Simulation summary

crystal	space group	system	theory	remark	result	experimental value
YZn2Al2	I4/mmm	Ga substituting for Al, 1 in 10	DFT (LDA)	-	density of electronic states g(E) within roughly 0.4 eV on either side of the Fermi level 0.277 states/eV per atom	-
BaPbHgO2Br2	Cm	(010) surface, 4.1 Å film	DFT (r2SCAN)	-	γ_surf 0.31 J m-2	-
tetragonal KTaN2	I-42d, No. 122	neutral interstitial O (O_i), simulation box of 32 atoms	hybrid DFT (HSE06)	-	calculated largest energy gap near the Fermi level 3.737 eV; calculated energy separation between the highest filled and lowest empty states 3.737 eV	undoped KTaN2 (Pbca): band gap = 2.5 eV (powder, diffuse reflectance)
Zr3GeO	Cmcm	(100) surface, 5.3 Å film	DFT (PBEsol)	-	density of electronic states g(E) within roughly 0.2 eV on either side of the Fermi level 0.624 states/eV per atom	-
SiBiTe3	-	neutral Si vacancy defect (VSi) in a sheet, 30 atoms per supercell, pure elements as reference	DFT (LDA)	doubtful: it includes the strain energy of another functional's geometry	formation energy 2.04 eV	-
rhombohedral Au2In2SnBi	R3m, No. 160	neutral Bi-on-In antisite (BiIn) (4-fold site), simulation box of 24 atoms	TASK	-	density of electronic states g(E) within roughly 0.4 eV on either side of the Fermi level 0.356 states/eV per atom	-
triclinic PbFe2P4O14	P-1, No. 2	-	hybrid DFT (HSE06)	not the ground state	calculated largest energy gap near the Fermi level 3.745 eV; calculated energy separation between the highest filled and lowest empty states 3.745 eV; maximum site-projected spin moment 4.242 μ_B	-
cubic SnGe4SiN8	F-43m, No. 216	Ga-for-Ge substitution (GaGe), x_Ga = 25%	DFT (r2SCAN)	-	unit-cell parameter a 8.323 angstrom; average of the 6 shortest interatomic distances from the doping site 2.047 angstrom; relative change in mean atomic volume 0.981 %	-
GaAl2P2Sb	I-4m2	(100) surface, 8.0 Å film	DFT (r2SCAN)	-	EA 4.13 eV	-
monoclinic InAlSeS	Cm, No. 8	-	DFT (r2SCAN)	-	enthalpy of formation -0.87 eV atom⁻¹	-
Ti4MoCo3	P4/mmm	-	PET-OMat-S (machine-learned potential)	-	stiffness matrix element C44 47.61 GPa; isotropic Poisson ratio (VRH) 0.353; longitudinal sound velocity v_l (polycrystalline) 5.764 km s⁻¹; polycrystalline transverse sound velocity 2.747 km s⁻¹; Θ_D (elastic) 382.9 K	-
monoclinic LaRh3	C2/m, No. 12	Pt-for-Rh substitution (PtRh) (site 3 of 3), 1 of 27 replaced	DFT (r2SCAN)	-	density of electronic states g(E) within roughly 0.4 eV on either side of the Fermi level 0.908 states/eV per atom	-
monoclinic YSc3In2N6	C2, No. 5	neutral Sc vacancy defect (VSc) (site 3 of 3), simulation box of 36 atoms	DFT (PBEsol)	doubtful	total spin magnetic moment of the cell 0.260 μ_B; maximum site-projected spin moment 0.027 μ_B	-
BaGa3	-	(10-11)-oriented slab, ca. 7 Å thick	DFT (PBEsol)	-	unit-cell parameter a 7.188 angstrom; unit cell dimension b 15.32 angstrom; average distance from each atom to its closest neighbor 2.838 angstrom; thickness excluding van der Waals radii 6.110 angstrom	-
orthorhombic Ga2GeO5	Pnnm, No. 58	C-for-Ga substitution (CGa) (5-fold site), 1 of 8 replaced	PBEsol+D3	doubtful: it includes the strain energy of another functional's geometry	substitutional energy 5.28 eV	-
tetragonal Ta3Au	P4/mmm, No. 123	(1 1 0) slab, 7.1 Å slab	DFT (r2SCAN)	-	calculated E_g 0.00 eV	bulk Ta3Au (A15, Pm-3n): band gap = 0 eV (a metal, no gap)
tetragonal MnCo3Ga4	P4/mmm, No. 123	(1 1 0) slab, 3.9 Å slab	DFT (r2SCAN)	-	γ_surf 1.35 J m-2	-
hexagonal KICl2	P63/mmc, No. 194	(11-20) slab, 5.0 Å slab	DFT (PBEsol)	-	γ_surf 0.08 J m-2	-
monoclinic Li2UTe3	C2/m, No. 12	(0 1 0) slab, 19.1 Å slab	DFT (PBEsol)	-	total magnetic moment per atom 0.33 μ_B/atom	-
cubic MgRhSb	F-43m, No. 216	Sn-for-Mg substitution (SnMg), 1 of 8 replaced	DFT (PBEsol)	-	substitutional energy 0.15 eV	-
monoclinic Ga4PAs2Sb	Pm, No. 6	Se-for-As substitution (SeAs) (site 1 of 2), 1 of 8 replaced	DFT (PBEsol)	-	calculated energy separation between the highest filled and lowest empty states 0.000 eV	-
cubic Sc2Ni6B	Fm-3m, No. 225	-	mBEEF	doubtful: the average over energy may be far from the value at the Fermi level itself, and can even change the other way	density of electronic states g(E) within roughly 0.4 eV on either side of the Fermi level 0.461 states/eV per atom	-
TaNb2Mo3	Amm2	(010) surface, 9.6 Å film	HSE12s	-	calculated E_g 0.00 eV	-
tetragonal Fe5Co2Pd2Ni	P4/mmm, No. 123	-	hybrid DFT (HSE06)	doubtful: it relaxed to a cell whose proportions differ from the given one's by over 8%	density of electronic states g(E) within roughly 0.4 eV on either side of the Fermi level 0.405 states/eV per atom; spin polarisation near the Fermi level -45.33 %; maximum site-projected spin moment 3.580 μ_B	-